DFT results

When the (110) surface plane of scrutinyite-type tin dioxide (11.0-Å-thick slab) is calculated with r2SCAN+D3(BJ)-ATM, the EA is 5.69 eV. Measurements on SnO2 (phase not stated) find an electron affinity of 4.3 eV (conduction band minimum relative to vacuum).

When the (010) surface plane of orthorhombic ZnPb3STe3 (Amm2, #38) (11.8-Å-thick slab) is calculated with HSEsol, the EA is 3.64 eV.

When a 2D sheet of monoclinic ordered Sn0.5Ge0.5SSe (P2_1/m, #11) (3 layers thick) is calculated with r2SCAN (remark: doubtful), the EA is 5.77 eV.

When the (001) surface plane of cubic RaPo (Fm-3m, #225) (14.6-Å-thick slab) is calculated with HSE06, the EA is 2.30 eV.

When the (100) surface plane of tetragonal NaRbS (P4/nmm, #129) (7.0-Å-thick slab) is calculated with PBEsol, the EA is 1.96 eV.

We ran HSE06 on the (010) surface plane of monoclinic ordered InCl0.6I0.4 (C2/m, #12) (9.5-Å-thick slab) and found that its EA is 2.68 eV.

We ran HSE06 on the (11-20) surface plane of rhombohedral ordered Cd0.25Zn0.75Te (R3m, #160) (4.4-Å-thick slab) and found that its EA is 2.86 eV.

When the (100) surface plane of orthorhombic SnAu2SrS4 (I222, #23) (12.9-Å-thick slab) is calculated with r2SCAN, the EA is 4.01 eV.

We ran HSE06 on the (001) surface plane of orthorhombic cadmium telluride (Pnma, #62) (15.3-Å-thick slab) and found that its EA is 3.82 eV. In the lab, CdTe (F-43m) shows an electron affinity of 4.28 eV.

We ran TASK on a 2D sheet of rhombohedral sodium hexachloropalladate(IV) (R-3, #148) (3 layers thick) and found that its EA is 6.08 eV.

We ran HSE06+D3(BJ) on a sheet of Te2Se (P63mc) (1 layer) (remark: doubtful) and found that its EA is 4.81 eV.

We ran HISS on a 2D sheet of monoclinic GaIn5TeSe5 (Cm, #8) (2 layers thick) (remark: doubtful) and found that its EA is 4.17 eV.

We ran PBEsol on the (110) surface of BaSrSi (F-43m) (10.9 Å film) and found that its EA is 2.47 eV.

We ran r2SCAN+rVV10 on a 2D sheet of orthorhombic ordered W0.5Mo0.5S1.5Se0.5 (Pmn2_1, #31) (2 layers thick) (remark: doubtful) and found that its EA is 4.52 eV.

We ran HSE06 on the (100) surface plane of monoclinic CaPSe3 (P2_1/c, #14) (11.3-Å-thick slab) and found that its EA is 3.09 eV.

When the (101) surface plane of tetragonal rubidium hexaiodopalladate (I4/m, #87) (6.3-Å-thick slab) is calculated with LDA, the EA is 5.21 eV.

When the (100) surface plane of orthorhombic ordered AgCl0.5Br0.5 (Fmm2, #42) (5.6-Å-thick slab) is calculated with PBEsol, the EA is 4.15 eV.

We ran rev-vdW-DF2 on the (001) surface plane of orthorhombic IrPTe (Pbca, #61) (18.3-Å-thick slab) and found that its EA is 4.58 eV.

We ran HSE06 on the (11-20) surface plane of rhombohedral AlZnPS (R3m, #160) (17.2-Å-thick slab) and found that its EA is 3.65 eV.

We ran HSE06 on the (100) surface plane of orthorhombic NaK2I3 (Immm, #71) (4.8-Å-thick slab) and found that its EA is 1.76 eV.

We ran HISS on a 2D sheet of monoclinic TiHf2Se4Te2 (C2/m, #12) (2 layers thick) (remark: doubtful) and found that its EA is 5.03 eV.

We ran HSE06 on the (010) surface plane of orthorhombic Al2GaB2N5 (Imm2, #44) (21.4-Å-thick slab) and found that its EA is 1.62 eV.

We ran TASK on a 2D sheet of monoclinic GaRhSe3 (P2_1/m, #11) (1L) and found that its EA is 4.47 eV.

We ran r2SCAN+rVV10 on the (111) surface of vacancy-ordered double perovskite K2TiCl6 (Fm-3m) (11.2 Å film) and found that its EA is 4.61 eV.